First-principles data

Crystal; Space group; System; Method; V/N [Å³/atom]; experimental value
ordered Hf0.25Ti0.25Zr0.5N; No. 187; 1/1 superlattice; GGA-PBE; 11.4; -
2H-GaCuO2; -; -; DFT-LDA; 10.7; GaCuO2 (R-3m): volume = 11.32 Å³/atom (diffraction)
perovskite AgMgF3; -; -; GGA-PBE; 12.6; -
ordered Mo0.5W0.5O3; No. 11; 2/2 superlattice; r2SCAN meta-GGA; 14.0; -
infinite-layer CoSrO2; -; -; PET-OMat-S (machine-learned potential); 13.9; -
BiNb3TaAsP2; No. 25; 1/1 superlattice; GGA-PBEsol; 17.6; -
Fe2CoRhN; P4/mmm; 1 + 1 superlattice; GGA-PBE; 11.2; -
ordered InI0.5Br0.5; No. 38; 3/3 superlattice; r2SCAN meta-GGA; 35.3; -
ordered Al0.5Ga0.5P; No. 115; 4/4 superlattice; PBE+D3; 20.8; -
Ti4AlInN2; P-3m1; 2 + 2 superlattice; GGA-PBEsol; 13.5; -
NbMoNi6; P21/m; 2 + 2 superlattice; SCAN; 11.7; -
BaSrTiSnO6; P4/mmm; 2 + 2 superlattice; GGA-PBEsol; 13.0; -
ordered Mg0.5Zn0.5Se; No. 26; 3/3 superlattice; PET-OMat-S (machine-learned potential); 25.3; -
CuAu-ordered InAgS2; -; -; GGA-PBEsol; 23.8; InAgS2 (R-3m): volume = 19.76 Å³/atom (diffraction)
Sn2Cu2AuAg; No. 123; 2/2 superlattice; MACE-MPA-0 (machine-learned potential); 18.8; -
MoTiGe2; No. 187; -; WC; 15.6; -
ordered Cd0.5Hg0.5S; No. 156; 3/3 superlattice; GGA-PBE; 26.5; -
Pb2TlKI6; No. 12; 2/2 superlattice; MACE-MPA-0 (machine-learned potential); 44.2; -
Ni2PdCoGe2Si2; No. 25; 2/2 superlattice; GGA-PBEsol; 12.6; -
BiNaTeSe; No. 156; 1/1 superlattice; PET-MAD-S 1.6+D3(BJ) (machine-learned potential); 35.9; -
CrV; No. 221; 1/1 superlattice; DFT-LDA; 11.6; -
Ni2Pt3CoFe2; No. 25; -; GGA-PBE; 13.1; -
ZrSc2As2SeS; No. 47; 1/1 superlattice; GGA-PBEsol; 21.3; -
Ga2Al2P3N; No. 38; 1/1 superlattice; DFT-LDA; 17.3; -